Compound  Space group  Case  experiment  Method  V/N [Å3/atom]
VTi2WS8  Cmm2, no. 35  (001) plane strained biaxially by +1.2%  -  DFT-r2SCAN  19.1
lonsdaleite (C)  P63/mmc  -0.8% biaxial strain in the (0001) plane  unstrained C (P63/mmc): volume 5.56 Å³/atom (diffraction)  SevenNet-0 (machine-learned potential)  5.6